hexagonal ordered Ge0.5Si0.5C (P-6m2, #187) | MACE-MPA-0+D3(BJ) (machine-learned potential) (remark: doubtful: it relaxed to a cell whose proportions differ from the given one's by over 8%) | volume: 15 Å³ per atom
trigonal Al3AsSb2 (P3m1, #156), -1.5% uniaxial strain along [0001] | PET-OMAD-S (machine-learned potential) | volume: 27 Å³ per atom
cubic ZrN | r2SCAN meta-GGA | volume: 12 Å³ per atom [lab value: volume 11.99 Å³/atom (diffraction)]
Pt2Cu (P-3m1) | SevenNet-l3i5 (machine-learned potential) | volume: 14 Å³ per atom
tetragonal WCu (P4/nmm, #129) | EAM (force field) (remark: doubtful: it relaxed to a cell whose proportions differ from the given one's by over 8%) | volume: 15 Å³ per atom
AgAl3 (I4/mmm) | r2SCAN meta-GGA | volume: 16 Å³ per atom
cubic BN, at 4 GPa | RPBE | volume: 6 Å³ per atom [lab value: BN (F-43m) at ambient pressure: volume 5.91 Å³/atom (diffraction)]
cubic K4ClF3 (Pm-3m, #221) | GGA-PBEsol | volume: 22 Å³ per atom